1. Mg1 O6 Se1 Sn1 [P312]: PBEsol+D3 calculated smallest direct gap 0.924 eV
2. trigonal Se [P3121], +4.5% biaxial strain in the (0001) plane: LDA (remark: doubtful: it relaxed to a cell whose proportions differ from the given one's by over 8%) calculated smallest direct gap 0.705 eV [experiment: unstrained Se (P3221): smallest direct gap = 1.95 eV (at an unstated temperature)]
3. Ca1 Cd2 Te5 Zn2 [R3m]: evGW0@r2SCAN calculated smallest direct gap 1.874 eV
4. NaBiW2O8 (sodium bismuth tungstate) [I-4]: r2SCAN calculated smallest direct gap 3.901 eV [experiment: NaBiW2O8 (alloy, I41/a): band gap = 3.6 eV (10 K, optical transmission)]
5. Ca1 O3 Sr2 [P-3m1], (0001)-plane biaxial strain: -1%: GW (G₀W₀@HSE06) calculated smallest direct gap 5.926 eV
6. Be1 Te5 Zn4 [I-4m2]: PBEsol0+SOC calculated smallest direct gap 2.811 eV
7. Al2 Ga1 Lu2 N5 [R-3m], under uniaxial strain of -2.4% in the [1-100] direction: HSE06 calculated smallest direct gap 2.998 eV
8. Ag1 Al2 Cu1 Te4 [I-4], (100)-plane biaxial strain: +3%: optB88-vdW calculated smallest direct gap 0.836 eV
9. ZnGeO3 (zinc metagermanate) [Amm2]: PBE0+SOC calculated smallest direct gap 4.114 eV
10. Cd3 S3 Sn1 Te1 [R3m], with the lattice vectors of Cd3ZnS3Te: LC-ωPBE calculated smallest direct gap 5.875 eV
11. Cd1 Li2 S1 Se2 Si1 Te1 [Cm], (001)-plane biaxial strain: +1.6%: TASK calculated smallest direct gap 2.973 eV
12. Al4PAs2Sb [Pmm2]: PBE0 calculated smallest direct gap 2.087 eV
13. tetragonal strontium dicarbide [I4/mmm]: HSE06 calculated smallest direct gap 3.826 eV
14. GaGeTe (gallium germanium telluride) [C2/m], under uniaxial strain of +1.5% in the [100] direction: HSE06 calculated smallest direct gap 0.734 eV
15. Al1 As2 In3 P2 [C2]: HSEsol+SOC calculated smallest direct gap 1.456 eV
16. Ba1 O6 S1 Se1 [R3], +1.6% (0001) biaxial strain, out-of-plane dimension fixed: MGGAC calculated smallest direct gap 5.114 eV
17. Ca4 Cd1 Se6 Sr1 [C2/m]: HSE06 calculated smallest direct gap 2.916 eV
18. PbFCl-type LaSeF [P4/nmm]: PBEsol+D3 calculated smallest direct gap 1.244 eV [experiment: band gap = 2.3 eV (powder, diffuse reflectance)]
19. Cd1 S2 Se1 Zn2 [C222], (001)-plane biaxial strain: +1%: HSE06 calculated smallest direct gap 1.792 eV, energy relative to the unstrained cell 1.413 meV/atom, mean in-plane stress, positive in tension 1.095 GPa
20. AgGaTe2 [I-42d]: LDA calculated smallest direct gap 0.280 eV [experiment: band gap = 1.32 eV (chalcopyrite, 298 K, direct)]
21. Al3 Ga1 N3 P1 [Amm2], -1.5% axial strain along [010] at fixed cross-section: r2SCANh calculated smallest direct gap 0.575 eV
22. MgS (magnesium sulphide) [P6_3mc]: HSE06 calculated smallest direct gap 4.525 eV
23. B2 Ba1 Hf1 O6 [R-3], +2% axial strain along [11-20] at fixed cross-section: M05-2X calculated smallest direct gap 9.717 eV
24. Ga3 In2 Sb5 [I-4m2]: HSE06 calculated smallest direct gap 0.431 eV, hole mass (harmonic mean over directions) 0.063 m_e [experiment: Ga0.6In0.4Sb (alloy, F-43m): band gap = 0.4 eV (polycrystal, 300 K, electrical and optical), hole mass = 0.35 m_e (polycrystal, 300 K)]